Calculated properties

| formula | symmetry | theory | theoretical smallest direct band-gap energy E_g,dir [eV] | measured |
|---|---|---|---|---|
| AgCd2GaS4 | Pmn21 | r²SCAN0 | 3.22 | band gap 2.28 eV (single crystal, 297 K, optical absorption edge) |
| Ca2InNbO6 | P21/c | HSEsol | 5.43 | - |